CoPdAs in Pnma was studied in GGA-PBEsol, where its near-Fermi-level density of states (DOS, window half-width ≈ 0.4 eV) equals 0.493 states/eV per atom.
Within GGA-PBEsol, the (010) facet of orthorhombic SnS (tin monosulfide) in Pnma (t_film = 4.0 Å) is found to have an electron affinity of 3.97 eV. Experimentally, SnS (Pnma) has an electron affinity of 3.65 eV (single crystal, 300 K, XPS and IPES).
Within MS2, the (010) orthorhombic GeSiO4 surface in Cmmm (t_film = 9.2 Å) (remark: doubtful: it includes the strain energy of another functional's geometry) is found to have a surface formation energy of 1.28 J/m^2.
Within GGA-PBEsol, the (010) orthorhombic NiCoB surface in Ima2 (t_film = 4.9 Å) is found to have a net magnetic moment μ of 0.24 μB per atom.
the (11-20) α-germanium telluride surface in R3m (t_film = 8.4 Å) was studied in DFT-LDA, where its electron affinity equals 4.20 eV. When GeTe (R3m) is measured, the electron affinity is 4.2 eV (2e+20 carriers per cm³, from Al-Al2O3-GeTe junction, tunnelling).
A neutral H_i center in orthorhombic K2NiF4 (potassium tetrafluoronickelate(II)) in Fmmm (supercell of 28 atoms) was studied in r²SCAN (remark: doubtful), where its total spin magnetic moment of the cell equals 0.422 μ_B and its largest local spin magnetic moment μ_spin equals 1.680 μ_B.
Within r²SCAN, α-PbO2-type SnO2 in Pbcn is found to have a V/N of 11.9 Å³ per atom. When SnO2 (P42/mnm) is measured, the volume is 11.91 Å³/atom (diffraction).
A neutral Va_Sn center in orthorhombic SnLaLiP2 in Pmmm (30-atom cell, μi = μi(pure element)) was studied in r²SCAN (remark: doubtful: it includes the strain energy of another functional's geometry), where its E_form equals -0.57 eV.
orthorhombic Pt2GeSi in Pmma was studied in GGA-PBEsol, where its ΔEf equals -0.53 eV per atom.
orthorhombic LiC in Immm was studied in PET-MAD-S 1.6 (machine-learned potential), where its V/N equals 11.8 Å³ per atom. As measured, LiC (Immm) has a volume of 11.99 Å³/atom (diffraction).
A neutral N vacancy (next to 6 Mo) in TiMoCN in P3m1 (32-atom cell, from the pure elements) was studied in PET-OMat-S (machine-learned potential), where its E_form equals 2.31 eV.
Within GGA-PBE, the (010) monoclinic ZrHfN2 surface in C2/m (t_film = 6.4 Å) is found to have a mean nearest-neighbour (NN) spacing of 2.146 Å, an extent of the slab's atomic coordinates along the surface normal of 4.671 Å and a shortest interatomic distance of 2.070 Å.
Within r²SCAN, WNbS2Se2 in P3m1 is found to have a near-Fermi-level density of states (DOS, window half-width ≈ 0.4 eV) of 0.367 states/eV per atom.
A (001) film of Fe (about 14 Å thick, with Co for the outermost Fe) was studied in r²SCAN (remark: doubtful), where its E_vac − EF equals 4.51 eV.
Within GGA-PBE, an Ag_Mg center in rhombohedral PbMgO3 in R3c (25% Ag-doped) is found to have a total spin magnetic moment of the cell of 1.048 μ_B and a largest local spin magnetic moment μ_spin of 0.452 μ_B.
tetragonal W2Nb in I4/mmm was studied in GGA-PBE, where its cell parameter a equals 3.217 Å, its lattice constant c equals 9.688 Å, its density ρ equals 15.26 g/cm³, its mean nearest-neighbour (NN) spacing equals 2.771 Å and its shortest interatomic distance equals 2.753 Å.
the (11-20) rhombohedral In2NAs surface in R3m (t_film = 5.8 Å) was studied in r²SCAN, where its electron affinity equals 4.57 eV.
Within GGA-PBEsol, tetragonal GaBP2 in P-4m2 (remark: doubtful: the cell and its end members may not have kept one structure) is found to have an E_mix (ref. BP and GaP, both F-43m) of 217.9 meV atom⁻¹.
CuPt-ordered AlInP2 in R3m was studied in GGA-PBEsol, where its computed Eg equals 1.27 eV. When In0.5Al0.5P (zincblende random alloy, F-43m) is measured, the smallest direct gap is 2.6 eV (film, low-temperature optical absorption).
the (11-20) trigonal GeSiCSn surface in P3m1 (t_film = 5.6 Å) was studied in GGA-PBE, where its mean nearest-neighbour (NN) spacing equals 2.059 Å, its extent of the slab's atomic coordinates along the surface normal equals 4.717 Å and its shortest interatomic distance equals 1.774 Å.
Within AM05, the (001) α-tin surface (d_slab = 11.6 Å, hydrogen termination) is found to have an E_vac − E_VBM of 4.67 eV.
A neutral O vacancy (site 1 of 6) in InGa3O6 in Cm (30-atom cell) was studied in TPSS, where its computed largest spacing between adjacent energy levels near the Fermi level equals 2.031 eV and its computed energy gap between occupied and unoccupied states equals 2.031 eV. Measurements on In0.5Ga1.5O3 (alloy, monoclinic beta-Ga2O3 type (dominant), C2/m) find a band gap of 4.55 eV (film).
Within r2SCAN0, a N_O center (site 3 of 4) in orthorhombic MoWO6 in Cmm2 (4.17% N-doped) is found to have a computed energy gap between occupied and unoccupied states of 2.404 eV, a total spin magnetic moment of the cell of 1 μ_B and a largest local spin magnetic moment μ_spin of 0.605 μ_B.
Within GGA-PBE, the (110) cubic ZnAgMg2 surface in Fm-3m (t_film = 7.0 Å) is found to have an E_vac − EF of 3.95 eV.